{"formula": "AlBe4Ni", "sg": "F-43m", "xc": "r²SCAN", "net spin moment [μB per atom]": 0.00}
{"formula": "Zn2Eu2P3", "sg": "C2/m", "xc": "r2SCAN+rVV10", "net spin moment [μB per atom]": 1.99}
{"formula": "Pd6MoTi", "sg": "Pmm2", "xc": "r²SCAN", "net spin moment [μB per atom]": 0.00}
{"formula": "IrCuF6", "sg": "R-3", "xc": "r2SCAN+rVV10", "net spin moment [μB per atom]": 0.25}
{"formula": "Zn2HfGe", "sg": "P4/mmm", "xc": "r²SCAN", "net spin moment [μB per atom]": 0.00}
{"formula": "Si16OS31", "sg": "C2", "xc": "B3LYP", "net spin moment [μB per atom]": 0.00}
{"formula": "chalcopyrite CdGeP2", "xc": "r2SCANh", "net spin moment [μB per atom]": 0.00}
{"formula": "ThFeAl4", "sg": "Pmma", "xc": "r²SCAN", "remark": "the magnetic order is undecided", "net spin moment [μB per atom]": 0.00}
{"formula": "Suzuki phase CdNa6Cl8", "xc": "r2SCAN+rVV10", "net spin moment [μB per atom]": 0.00}
{"formula": "Cd7Si8SbAs4P12", "sg": "P1", "xc": "r2SCANh", "net spin moment [μB per atom]": 0.00}
{"formula": "NiCuS2", "sg": "R3m", "xc": "r2SCAN+rVV10", "net spin moment [μB per atom]": 0.26}
{"formula": "SnZnCuAgTe4", "sg": "I-4", "xc": "r²SCAN", "net spin moment [μB per atom]": 0.00}
{"formula": "Sr4Mg4HgCo3P8O32", "sg": "P1", "xc": "r2SCAN+U", "remark": "the magnetic order is undecided", "net spin moment [μB per atom]": 0.06}
{"formula": "LiTa3O8", "sg": "C2/c", "xc": "r2SCAN+rVV10", "net spin moment [μB per atom]": 0.00}
{"formula": "VSe2", "sg": "R3m", "xc": "r2SCAN+rVV10", "remark": "the magnetic order is undecided", "net spin moment [μB per atom]": 0.00}
{"formula": "HfBaSi3O9", "sg": "P-6c2", "xc": "r²SCAN", "net spin moment [μB per atom]": 0.00}
{"formula": "Al4Y3", "sg": "Immm", "xc": "r²SCAN", "remark": "the magnetic order is undecided", "net spin moment [μB per atom]": 0.14}
{"formula": "Al7MgLa2", "sg": "P-4m2", "xc": "r2SCAN+rVV10", "net spin moment [μB per atom]": 0.00}
{"formula": "Ba4SiAs4", "sg": "P-43n", "xc": "r2SCAN+rVV10", "net spin moment [μB per atom]": 0.00}
{"formula": "CeCo2As2", "sg": "I4/mmm", "xc": "r²SCAN", "remark": "the magnetic order is undecided", "net spin moment [μB per atom]": 0.29, "experiment": "saturation moment per atom = 0.2 μB (single crystal, 2 K, magnetization against field)"}
{"formula": "tetragonal NaTaO3", "sg": "P4/mbm", "xc": "r²SCAN", "net spin moment [μB per atom]": 0.00}
{"formula": "Zn8ZrTi7N16", "sg": "P1", "xc": "r2SCANh", "net spin moment [μB per atom]": 0.00}
{"formula": "Sn4Ga2Mn6Hf", "sg": "P6/mmm", "xc": "r²SCAN", "net spin moment [μB per atom]": 1.57}
{"formula": "Cu8CoV7O32", "sg": "Fmm2", "xc": "r2SCAN+U+rVV10", "net spin moment [μB per atom]": 0.00}
{"formula": "LiNb18Ga11", "sg": "C2", "xc": "r²SCAN", "net spin moment [μB per atom]": 0.00}
{"formula": "ordered SrGe0.5Si0.5As2", "sg": "I-4", "xc": "r2SCAN+rVV10", "net spin moment [μB per atom]": 0.00}
{"formula": "Sn4Mg3La2", "sg": "Cmce", "xc": "r²SCAN", "net spin moment [μB per atom]": 0.00}
{"formula": "Nb7MnBa8O28", "sg": "Cm", "xc": "r²SCAN", "remark": "the magnetic order is undecided", "net spin moment [μB per atom]": 0.05}
{"formula": "ErMo6S8", "sg": "R-3", "xc": "r²SCAN", "remark": "4f moments left out", "net spin moment [μB per atom]": 0.00}
{"formula": "cubic CdTe", "xc": "r²SCAN", "net spin moment [μB per atom]": 0.00}
{"formula": "PtSO4", "sg": "C2/c", "xc": "HSE", "net spin moment [μB per atom]": 0.00}
{"formula": "Cu2ZnSnTeSe3", "sg": "P1", "xc": "r2SCAN+rVV10", "net spin moment [μB per atom]": 0.00}